tetragonal Sr2AsF (#123), (001)-plane biaxial strain: -2%
functional: LDA
E_strain: 10.47 meV/atom
average in-plane normal stress (+ tensile, − compressive): -3.553 GPa

hexagonal InTe (indium telluride) (#194)
functional: PBEsol+D3
elastic tensor component C33: 50.14 GPa
elastic tensor component C44: 12.62 GPa
isotropic Poisson ratio (VRH): 0.278

h-ScN (P63/mmc), started as wurtzite
functional: PBE
remark: doubtful
ε(0): 35
experiment: ScN (Fm-3m): static permittivity 29.5 (film, spectroscopic ellipsometry)

Hg2SeTe (R3m)
functional: rev-vdW-DF2
bulk elastic modulus: 39 GPa

trigonal Ga6Al2TeSe7 (#156), P = 4 GPa
functional: HSE06@PBE
theoretical band gap: 0.8 eV

monoclinic CoNi7Si3Ge (#6), +2.4% [001] uniaxial strain
functional: PBEsol
density of states N(E) averaged over approximately EF ± 0.4 eV: 0.449 states/eV per atom
E_strain: 4.244 meV/atom
applied uniaxial stress (σ > 0 for tension): 5.123 GPa

cubic SrTl intermetallic (#221), cell parameters taken from SrCd
functional: r2SCAN
theoretical band gap: 0.0 eV

orthorhombic Ni3Cu intermetallic (#65)
functional: PBEsol
net magnetic moment μ: 0.4 Bohr magnetons per atom

tetragonal PtNiCu6 intermetallic (#123), (001)-plane biaxial strain: +1.5%
functional: EAM (force field)
volume per atom: 12 Å^3/atom

trigonal Zn2SSe (#156), (0001)-plane biaxial strain: +1%
functional: SevenNet-l3i5 (machine-learned potential)
volume per atom: 22 Å^3/atom

monoclinic MnNiV2O7 (manganese nickel vanadium oxide) (#5)
functional: SevenNet-l3i5 (machine-learned potential)
remark: not the ground state
volume per atom: 13 Å^3/atom

orthorhombic BaPbSn2O6 (barium lead tin oxide) (#25), P = 4 GPa
functional: TPSS
volume per atom: 14 Å^3/atom